Within PBEsol+U, N substituting for O (next to 2 Mn and 1 W) in Mn2HfWO8 (Cmmm) (1 in 16) (remark: not the ground state) is found to have a total spin moment per cell of 15 μ_B and a highest spin magnetic moment among all atomic sites of 3.737 μ_B. The (100) surface of MgZnO2 (Pmmn) (4.5 Å film) was studied in HSE06, where its calculated E_g^dir equals 1.189 eV. Experiment gives MgZnO2 (alloy, P63mc) a band gap of 4.5 eV (film). the (1 0 0) tetragonal CaGa₃Al surface (I4mm, #107) (slab thickness = 10.8 Å) was studied in HSE06, where its average DOS within approximately ±0.2 eV of the Fermi level equals 0.282 states/eV per atom. the (1 0 0) tetragonal Y₂RhAl₄Ge₂ surface (I4/mmm, #139) (slab thickness = 8.3 Å) was studied in HSE06, where its electron work function equals 4.0 eV. Within GGA-PBEsol, the (0 1 0) orthorhombic Ga₂AlPAs₂ surface (Imm2, #44) (slab thickness = 7.9 Å) is found to have a calculated electronic band gap of 1.0 eV. Within r2SCAN+rVV10, tetragonal CrRh₈ (I4/mmm, #139) is found to have a formation energy from the elements of 0.0 eV per atom. rhombohedral LiFeHf₂O₆ (R3, #146) was studied in HSE06, where its calculated electronic band gap equals 3.9 eV. Within HSEsol, the (1 1 0) tetragonal YScN₂ surface (I4₁/amd, #141) (slab thickness = 16.6 Å) is found to have a calculated electronic band gap of 1.3 eV. Within r²SCAN, a neutral Si vacancy (5-fold site) in La2Pt4GeSi3 (P-4m2) (30-atom cell) is found to have an average DOS within approximately ±0.4 eV of the Fermi level of 0.471 states/eV per atom. Within TASK, a mercury-on-lithium substitution (HgLi) in trigonal Li₂CrO₂F (P3̄m1, #164) (on 1 of 8 sublattice sites) (remark: not the ground state) is found to have a total spin moment per cell of 13 μ_B and a highest spin magnetic moment among all atomic sites of 3.169 μ_B. monoclinic LiH₃SO (C2/m, #12) was studied in HSE06+D3 (remark: doubtful: the cell and its end members may not have kept one structure), where its ΔH_mix relative to LiH₃O₂ (C2/m) and LiH₃S₂ (C2/m) equals 87.10 meV/atom. the (112̄0) rhombohedral Zr₂ZnN surface (R3̄m, #166) (slab thickness = 9.8 Å) was studied in GGA-PBEsol, where its average DOS within approximately ±0.2 eV of the Fermi level equals 0.589 states/eV per atom. Within GGA-PBEsol, the (0 1 0) monoclinic SrCuMnTe₃ surface (P2₁/m, #11) (slab thickness = 4.1 Å) is found to have an ionization potential of 4.9 eV. Within SevenNet-0 (machine-learned potential), a sulfur-on-oxygen substitution (SO) in eta-carbide-type Ti₃Cu₃O (on 1 of 4 sublattice sites) is found to have an energy of substitution of 2.5 eV. the (1 0 0) tetragonal RaAgPoF surface (P4/nmm, #129) (slab thickness = 7.0 Å) was studied in N12, where its calculated E_g^dir equals 0.637 eV. P substituting for O in ferroelectric LiTaO3 (R3c) (1 in 24) was studied in r²SCAN, where its total spin moment per cell equals 1 μ_B and its highest spin magnetic moment among all atomic sites equals 0.426 μ_B.